Simulation summary

| Compound | Symmetry | System | Theory | Result | experiment |
|---|---|---|---|---|---|
| D022 VAl3 | - | - | r2SCAN+DMFT at 600 K with a fixed double counting, paramagnetic | energy gap from paramagnetic DMFT 0.0 eV; DMFT mass enhancement 1.22; coefficient of the T-linear electronic heat capacity per formula unit in DMFT 2.1 mJ/(mol K²); largest unscreened (instantaneous) local moment along one axis within DMFT 1.78 μ_B; DMFT long-time local moment along one axis in the paramagnetic state, maximum over sites 0.11 μ_B | - |
| Fe3Ge2 | R-3m | - | r2SCAN+DMFT at 600 K with a fixed double counting, paramagnetic | energy gap from paramagnetic DMFT 0.0 eV; largest unscreened (instantaneous) local moment along one axis within DMFT 2.10 μ_B; DMFT long-time local moment along one axis in the paramagnetic state, maximum over sites 1.30 μ_B | - |
| monoclinic C2 Sc2 W1 | C2/c, no. 15 | - | PBEsol+DMFT at 600 K with a fixed double counting, paramagnetic | energy gap from paramagnetic DMFT 0.0 eV; DMFT mass enhancement 1.02; coefficient of the T-linear electronic heat capacity per formula unit in DMFT 5.0 mJ/(mol K²); largest unscreened (instantaneous) local moment along one axis within DMFT 1.69 μ_B; DMFT long-time local moment along one axis in the paramagnetic state, maximum over sites 0.06 μ_B | - |
| cubic Fe1 Si1 Tc2 | Fm-3m, no. 225 | - | PBEsol+DMFT at 600 K with a fixed double counting, paramagnetic | energy gap from paramagnetic DMFT 0.0 eV; largest unscreened (instantaneous) local moment along one axis within DMFT 2.53 μ_B; DMFT long-time local moment along one axis in the paramagnetic state, maximum over sites 2.23 μ_B | - |
| rhombohedral C3 Hf2 Ta2 | R-3m, no. 166 | double counting: fixed, bands: pbesol, kelvin: 600 | PBEsol+DMFT at 600 K with a fixed double counting, paramagnetic | energy gap from paramagnetic DMFT 0.0 eV; DMFT mass enhancement 1.03; coefficient of the T-linear electronic heat capacity per formula unit in DMFT 3.9 mJ/(mol K²); DMFT long-time local moment along one axis in the paramagnetic state, maximum over sites 0.00 μ_B; largest unscreened (instantaneous) local moment along one axis within DMFT 1.62 μ_B | - |
| Ba4Ir2O9 | P321 | double counting: fixed, kelvin: 600 | r2SCAN+DMFT at 600 K with a fixed double counting, paramagnetic | energy gap from paramagnetic DMFT 0.0 eV; DMFT long-time local moment along one axis in the paramagnetic state, maximum over sites 1.12 μ_B; largest unscreened (instantaneous) local moment along one axis within DMFT 1.73 μ_B | - |
| tetragonal Al1 As2 Ni7 | I4/mmm, no. 139 | - | r2SCAN+DMFT at 600 K with a fixed double counting, paramagnetic | energy gap from paramagnetic DMFT 0.0 eV; DMFT mass enhancement 1.33; coefficient of the T-linear electronic heat capacity per formula unit in DMFT 11.4 mJ/(mol K²); largest unscreened (instantaneous) local moment along one axis within DMFT 0.98 μ_B; DMFT long-time local moment along one axis in the paramagnetic state, maximum over sites 0.06 μ_B | - |
| rhombohedral Cu12 Ni5 Sr2 | R-3m, no. 166 | - | PBEsol+DMFT at 600 K with a fixed double counting, paramagnetic | energy gap from paramagnetic DMFT 0.0 eV; DMFT mass enhancement 1.38; coefficient of the T-linear electronic heat capacity per formula unit in DMFT 29.2 mJ/(mol K²); largest unscreened (instantaneous) local moment along one axis within DMFT 0.97 μ_B; DMFT long-time local moment along one axis in the paramagnetic state, maximum over sites 0.18 μ_B | - |
| Lu2Rh3Al9 | Cmcm | - | PBEsol+DMFT at 600 K with a fixed double counting, paramagnetic | energy gap from paramagnetic DMFT 0.0 eV; DMFT mass enhancement 1.02; coefficient of the T-linear electronic heat capacity per formula unit in DMFT 11.7 mJ/(mol K²); largest unscreened (instantaneous) local moment along one axis within DMFT 1.13 μ_B; DMFT long-time local moment along one axis in the paramagnetic state, maximum over sites 0.00 μ_B | - |
| monoclinic C5 Ta2 Ti4 | C2/m, no. 12 | - | r2SCAN+DMFT at 600 K with a fixed double counting, paramagnetic | energy gap from paramagnetic DMFT 0.0 eV; DMFT mass enhancement 1.08; coefficient of the T-linear electronic heat capacity per formula unit in DMFT 8.3 mJ/(mol K²); largest unscreened (instantaneous) local moment along one axis within DMFT 1.51 μ_B; DMFT long-time local moment along one axis in the paramagnetic state, maximum over sites 0.04 μ_B | - |
| rhombohedral Co1 Fe1 | R-3m, no. 166 | double counting: fixed, bands: pbesol, kelvin: 600 | PBEsol+DMFT at 600 K with a fixed double counting, paramagnetic | energy gap from paramagnetic DMFT 0.0 eV; DMFT long-time local moment along one axis in the paramagnetic state, maximum over sites 1.95 μ_B; largest unscreened (instantaneous) local moment along one axis within DMFT 2.46 μ_B | Co1 Fe1 (phase not stated): band gap 0 eV (metallic, no gap) |
| Co3Ni | P63/mmc | - | PBEsol+DMFT at 600 K with a fixed double counting, paramagnetic | energy gap from paramagnetic DMFT 0.0 eV; DMFT mass enhancement 2.33; coefficient of the T-linear electronic heat capacity per formula unit in DMFT 88.2 mJ/(mol K²); largest unscreened (instantaneous) local moment along one axis within DMFT 1.64 μ_B; DMFT long-time local moment along one axis in the paramagnetic state, maximum over sites 0.87 μ_B | - |
| Ni3Sb | Pmmn | - | PBEsol+DMFT at 600 K with a fixed double counting, paramagnetic | energy gap from paramagnetic DMFT 0.0 eV; DMFT mass enhancement 1.47; coefficient of the T-linear electronic heat capacity per formula unit in DMFT 9.8 mJ/(mol K²); largest unscreened (instantaneous) local moment along one axis within DMFT 0.97 μ_B; DMFT long-time local moment along one axis in the paramagnetic state, maximum over sites 0.09 μ_B | - |
| monoclinic Mn1 Sb1 Zn1 | P21/m, no. 11 | - | PBEsol+DMFT at 600 K with a fixed double counting, paramagnetic | energy gap from paramagnetic DMFT 0.0 eV; largest unscreened (instantaneous) local moment along one axis within DMFT 3.40 μ_B; DMFT long-time local moment along one axis in the paramagnetic state, maximum over sites 3.18 μ_B | - |
| tetragonal C4 Mo1 Zr4 | I4/m, no. 87 | - | PBEsol+DMFT at 600 K with a fixed double counting, paramagnetic | energy gap from paramagnetic DMFT 0.0 eV; DMFT mass enhancement 1.07; coefficient of the T-linear electronic heat capacity per formula unit in DMFT 9.7 mJ/(mol K²); largest unscreened (instantaneous) local moment along one axis within DMFT 1.76 μ_B; DMFT long-time local moment along one axis in the paramagnetic state, maximum over sites 0.17 μ_B | - |
| hexagonal Ge3 La1 V1 | P63/mmc, no. 194 | - | PBEsol+DMFT at 600 K with a fixed double counting, paramagnetic | energy gap from paramagnetic DMFT 0.0 eV; DMFT mass enhancement 1.47; coefficient of the T-linear electronic heat capacity per formula unit in DMFT 10.2 mJ/(mol K²); largest unscreened (instantaneous) local moment along one axis within DMFT 2.02 μ_B; DMFT long-time local moment along one axis in the paramagnetic state, maximum over sites 0.64 μ_B | - |
| Ti3TaIn2C2 | P3m1 | - | r2SCAN+DMFT at 600 K with a fixed double counting, paramagnetic | energy gap from paramagnetic DMFT 0.0 eV; DMFT mass enhancement 1.10; largest unscreened (instantaneous) local moment along one axis within DMFT 1.54 μ_B; DMFT long-time local moment along one axis in the paramagnetic state, maximum over sites 0.03 μ_B | - |
| half-Heusler MnPtSn | F-43m | - | PBEsol+DMFT at 600 K with a fixed double counting, paramagnetic | energy gap from paramagnetic DMFT 0.0 eV; largest unscreened (instantaneous) local moment along one axis within DMFT 4.01 μ_B; DMFT long-time local moment along one axis in the paramagnetic state, maximum over sites 3.90 μ_B | - |
| tetragonal In3 Nb1 Ti4 | I4/mmm, no. 139 | - | PBEsol+DMFT at 600 K with a fixed double counting, paramagnetic | energy gap from paramagnetic DMFT 0.0 eV; DMFT mass enhancement 1.30; coefficient of the T-linear electronic heat capacity per formula unit in DMFT 12.9 mJ/(mol K²); largest unscreened (instantaneous) local moment along one axis within DMFT 1.69 μ_B; DMFT long-time local moment along one axis in the paramagnetic state, maximum over sites 0.20 μ_B | - |
| Y2OsGa3 | P63/mmc | - | r2SCAN+DMFT at 600 K with a fixed double counting, paramagnetic | energy gap from paramagnetic DMFT 0.0 eV; DMFT mass enhancement 1.03; coefficient of the T-linear electronic heat capacity per formula unit in DMFT 4.9 mJ/(mol K²); largest unscreened (instantaneous) local moment along one axis within DMFT 1.52 μ_B; DMFT long-time local moment along one axis in the paramagnetic state, maximum over sites 0.08 μ_B | - |
| CuCr2S4 | Fd-3m | double counting: following, bands: pbesol, kelvin: 600 | PBEsol+DMFT at 600 K, paramagnetic | energy gap from paramagnetic DMFT 0.0 eV; DMFT long-time local moment along one axis in the paramagnetic state, maximum over sites 2.96 μ_B; largest unscreened (instantaneous) local moment along one axis within DMFT 3.22 μ_B | CuCr2S4 (spinel, Fd-3m): band gap 0 eV (metallic, no gap) |
| trigonal Ba1 Co1 O2 | P3121, no. 152 | u: 8.1, double counting: following, bands: pbesol, kelvin: 600 | PBEsol+DMFT at 600 K with U = 8.1 eV, paramagnetic | energy gap from paramagnetic DMFT 2.7 eV; DMFT long-time local moment along one axis in the paramagnetic state, maximum over sites 2.84 μ_B; largest unscreened (instantaneous) local moment along one axis within DMFT 2.87 μ_B | - |
| orthorhombic Cr1 Rh5 | Cmmm, no. 65 | - | PBEsol+DMFT at 600 K with a fixed double counting, paramagnetic | energy gap from paramagnetic DMFT 0.0 eV; DMFT mass enhancement 1.77; coefficient of the T-linear electronic heat capacity per formula unit in DMFT 31.8 mJ/(mol K²); largest unscreened (instantaneous) local moment along one axis within DMFT 2.56 μ_B; DMFT long-time local moment along one axis in the paramagnetic state, maximum over sites 1.43 μ_B | - |
| Mg3IrO6 | R3 | u: 4.7, double counting: following, bands: pbesol, kelvin: 600 | PBEsol+DMFT at 600 K with U = 4.7 eV, paramagnetic | energy gap from paramagnetic DMFT 0.5 eV; DMFT long-time local moment along one axis in the paramagnetic state, maximum over sites 1.97 μ_B; largest unscreened (instantaneous) local moment along one axis within DMFT 2.362 μ_B | - |
| orthorhombic Ir2 Mo1 Ti3 | Cmmm, no. 65 | - | r2SCAN+DMFT at 600 K with a fixed double counting, paramagnetic | energy gap from paramagnetic DMFT 0.0 eV; DMFT mass enhancement 1.07; coefficient of the T-linear electronic heat capacity per formula unit in DMFT 5.3 mJ/(mol K²); DMFT instantaneous local magnetic moment 1.671 μ_B; DMFT persistent local moment 0.06 μ_B | - |
| cubic Na1 O4 Rh2 | Fd-3m, no. 227 | u: 5.3, double counting: following, bands: r2scan, kelvin: 600 | r2SCAN+DMFT at 600 K with U = 5.3 eV, paramagnetic | energy gap from paramagnetic DMFT 0.0 eV; DMFT mass enhancement 1.26; coefficient of the T-linear electronic heat capacity per formula unit in DMFT 28.9 mJ/(mol K²); DMFT long-time local moment along one axis in the paramagnetic state, maximum over sites 0.23 μ_B; largest unscreened (instantaneous) local moment along one axis within DMFT 1.19 μ_B | - |
| Ti2NbSi2 | P4/mbm | - | PBEsol+DMFT at 600 K with a fixed double counting, paramagnetic | energy gap from paramagnetic DMFT 0.0 eV; DMFT mass enhancement 1.13; coefficient of the T-linear electronic heat capacity per formula unit in DMFT 6.3 mJ/(mol K²); largest unscreened (instantaneous) local moment along one axis within DMFT 1.75 μ_B; DMFT long-time local moment along one axis in the paramagnetic state, maximum over sites 0.05 μ_B | - |
| orthorhombic Co3 Fe2 Si1 | Cmmm, no. 65 | - | PBEsol+DMFT at 600 K with a fixed double counting, paramagnetic | energy gap from paramagnetic DMFT 0.0 eV; largest unscreened (instantaneous) local moment along one axis within DMFT 2.69 μ_B; DMFT long-time local moment along one axis in the paramagnetic state, maximum over sites 2.45 μ_B | - |
| hexagonal C1 Ga2 Mo2 | P63/mmc, no. 194 | - | r2SCAN+DMFT at 600 K with a fixed double counting, paramagnetic | energy gap from paramagnetic DMFT 0.0 eV; DMFT mass enhancement 1.10; coefficient of the T-linear electronic heat capacity per formula unit in DMFT 4.7 mJ/(mol K²); DMFT instantaneous local magnetic moment 1.74 μ_B; DMFT persistent local moment 0.09 μ_B | band gap 0 eV (metallic, no gap) |
| tetragonal Al3 Fe4 Mn1 | P4/mmm, no. 123 | - | r2SCAN+DMFT at 600 K with a fixed double counting, paramagnetic | energy gap from paramagnetic DMFT 0.0 eV; largest unscreened (instantaneous) local moment along one axis within DMFT 2.92 μ_B; DMFT persistent local moment 2.20 μ_B | - |
| MnFe2B4 | Immm | - | r2SCAN+DMFT at 600 K with a fixed double counting, paramagnetic | energy gap from paramagnetic DMFT 0.0 eV; DMFT instantaneous local magnetic moment 2.143 μ_B; DMFT persistent local moment 1.09 μ_B | - |
| orthorhombic B4 Mn3 Mo3 | Amm2, no. 38 | j: 0.95, double counting: fixed, bands: r2scan, kelvin: 600 | r2SCAN+DMFT at 600 K with J = 0.95 eV and a fixed double counting, paramagnetic | energy gap from paramagnetic DMFT 0.0 eV; DMFT long-time local moment along one axis in the paramagnetic state, maximum over sites 2.23 μ_B; largest unscreened (instantaneous) local moment along one axis within DMFT 2.80 μ_B | - |